First-principles data

compound  symmetry  case  functional  remark  result  measured
ordered Mg₀.₇₅Hg₀.₂₅S  Cmmm  substitutional arsenic impurity at the sulfur site (next to 2 Hg and 4 Mg), 1 in 16  B1WC  doubtful  computed widest DOS gap near the Fermi level EF 0.566 eV; cell spin magnetic moment 0.250 μ_B; largest on-site spin moment 0.060 μ_B  -
Rh₃Co₄  R3̄m  (112̄0) face, 6.5 Å film  LDA  doubtful: it includes the strain energy of another functional's geometry  specific surface energy 3.05 J m⁻²  -
In₂GaNSb₂  P3m1  (112̄0) face, 8.2 Å film  r2SCAN  -  electron affinity (EA) 4.43 eV  -
Ba8Sr6Ir  R-3  (0001) surface, 14.1 Å film  r2SCAN  -  density of states within about 0.2 eV of the Fermi energy 1.209 states/eV per atom  -
BaSrCdAs2  Cmc21  (100) surface, 4.5 Å film  HSEsol  -  electron affinity (EA) 1.52 eV  -
InYAl₂N₄  P3m1  neutral yttrium monovacancy, under +3% of biaxial strain in the (0001) plane (on the ordered crystal's own axes), 32-atom cell, from the pure elements  PET-OMat-S (machine-learned potential)  -  E_f 8.80 eV  -
zirconium diselenide  P6̄m2  ultrathin sheet, 5 layers  HSE06+D3  -  electron affinity (EA) 5.41 eV  ZrSe2 (P-3m1): electron affinity 5.02 eV ((001) face, photoemission threshold minus known band gap)
LaRhIn2  Cmcm  (001) surface, 4.0 Å film  HISS  doubtful  density of states within about 0.2 eV of the Fermi energy 1.166 states/eV per atom  -
cadmium indate  I4₁/amd  -  HSE06  -  computed widest DOS gap near the Fermi level EF 2.541 eV; computed energy gap between occupied and unoccupied states 2.541 eV  -
Cd₅ZnS₂Se₄  Cm  neutral cadmium monovacancy (site 3 of 5), 36-atom cell, from the pure elements  PBEsol  -  E_f 3.46 eV  -
Sn₃Ge₃Si  Imm2  neutral tin monovacancy (site 2 of 6), 28-atom cell  PBEsol  -  density of states within about 0.4 eV of the Fermi energy 0.209 states/eV per atom  -
indium(I) sulfide  R3̄m  -  r2SCAN  -  density of states within about 0.4 eV of the Fermi energy 0.302 states/eV per atom  -
pentatitanium trisilicide  I4/mcm  neutral titanium monovacancy (14-fold site), 32-atom cell  PBEsol  -  density of states within about 0.4 eV of the Fermi energy 0.993 states/eV per atom  -
SrPdF6  R-3  neutral H interstitial, 32-atom cell  PBEsol  -  cell spin magnetic moment 1 μ_B; largest on-site spin moment 0.596 μ_B  -
CaScCuS₂Te  Cmcm  neutral tellurium on the sulfur site, 36-atom cell  HSE12  -  computed widest DOS gap near the Fermi level EF 1.083 eV; computed energy gap between occupied and unoccupied states 1.083 eV  -
ordered HgSe₀.₅Te₀.₅  Pmn2₁  (110) face, 12.0 Å film  PBEsol+D3(BJ)  doubtful: it includes the strain energy of another functional's geometry  specific surface energy 0.51 J m⁻²  -